crystal	space group	system	measured	functional	formation energy [eV per atom]
HfTiNb2	F-43m	-	-	PBEsol	0.09
AsGeSi	R-3m	-	-	r²SCAN+D4	-0.02
N<sub>3</sub>YZr<sub>2</sub>	P4/nmm	-	-	r2SCAN	-1.92
AlMoNb<sub>4</sub>SnTi	Pmm2	-	-	r2SCAN	-0.22
MgPt	Pm-3m	nonmagnetic calculation	MgPt (P213): formation enthalpy = -157 kJ/mol, or -0.816 eV per atom (give or take 0.022, at 298 K, by solution calorimetry)	r²SCAN+rVV10	-0.85
AsBi	Pnma	-	-	r²SCAN+rVV10	0.00
CGeMoZr	P-6m2	-	-	PBEsol	-0.56
AsBaGeSbSn	P4<sub>2</sub>	-	-	HSE06	-0.51
COSc<sub>2</sub>	R-3m	-	-	r²SCAN+rVV10	-2.17
Cu<sub>3</sub>S<sub>8</sub>Zn	R-3	-	-	r2SCAN	-0.26
BiLiNaTl	F-43m	-	-	r²SCAN+rVV10	-0.38
Mg2Hf3TiCo2Ni4Sb6	P3m1	-	-	r2SCAN	-0.64
CaNaO<sub>6</sub>TaTi	P2<sub>1</sub>	-	-	r2SCAN	-3.16
HfO<sub>6</sub>Se<sub>2</sub>	P-3	-	-	r²SCAN+D4	-1.83
N<sub>4</sub>NbTi<sub>3</sub>	P6<sub>3</sub>/mmc	-	-	r2SCAN	-1.79
CrTc<sub>2</sub>Ti	Fm-3m	-	-	r2SCAN	-0.23
Mo<sub>3</sub>O<sub>14</sub>V<sub>2</sub>	C2	-	-	r²SCAN+U	-2.00
AlMg<sub>2</sub>NbO<sub>6</sub>	R3	-	-	r2SCAN	-3.04
O<sub>6</sub>Ti<sub>2</sub>W	Cm	-	-	r²SCAN+U	-2.85
rutile O<sub>2</sub>Ti	P4<sub>2</sub>/mnm	-	formation enthalpy = -225.7 kcal/mol (rutile)	r²SCAN+U	-3.29
Sc4MgHfOs4	P4/m	-	-	r2SCAN	-0.44
Fe<sub>3</sub>O<sub>6</sub>Ru	R3	-	-	r2SCAN	-1.47
ZnTa2O6	P42212	-	-	r²SCANh	-2.77
Mg<sub>2</sub>N<sub>2</sub>Zr	P-3m1	-	-	r²SCAN+rVV10	-1.24
BiCaLi<sub>6</sub>Sn<sub>2</sub>	Immm	-	-	r2SCAN	-0.40
Al<sub>3</sub>NbO<sub>6</sub>	P6<sub>3</sub>/mmc	-	-	r²SCAN+rVV10	-3.13
Al<sub>5</sub>As<sub>6</sub>Zn	P31m	-	-	r2SCAN	-0.50
B<sub>2</sub>CoO<sub>6</sub>Sc	R-3	-	-	r2SCAN	-2.57
H<sub>5</sub>HoNiSr	P2<sub>1</sub>/c	-	-	r2SCAN	-0.61
Al<sub>2</sub>GaNi<sub>2</sub>	I4mm	-	-	r2SCAN	-0.45
AlB<sub>12</sub>Mg<sub>3</sub>Ti<sub>2</sub>	P6mm	-	-	r2SCAN	-0.47
L12 Al<sub>3</sub>Hf	Pm-3m	-	Al3Hf (I4/mmm): formation enthalpy = -148 kJ/mol (give or take 0.021, at 300 K, by direct drop calorimetry)	r2SCAN	-0.41